Computed values

| Crystal | Space group | Case | experiment | Theory | Remark | Highest zone-center phonon [cm⁻¹] |
|---|---|---|---|---|---|---|
| WNi | P4/mmm, #123 | -2.4% (001) biaxial strain | - | PBEsol | without LO-TO splitting | 249 |
| B4 MgO | - | at the lattice parameters of ZnO | unstrained MgO (rocksalt, Fm-3m): highest zone-centre phonon 396 cm⁻¹ (single crystal, 300 K, infrared spectroscopic ellipsometry) | r2SCAN | without LO-TO splitting | 551 |
| WMoTe4 | P-6m2, #187 | +1.5% biaxial strain parallel to (0001), zero out-of-plane strain | - | optB88-vdW | without LO-TO splitting | 267 |
| CdSn3O4 | P4mm, #99 | - | - | r2SCAN+rVV10 | without LO-TO splitting | 546 |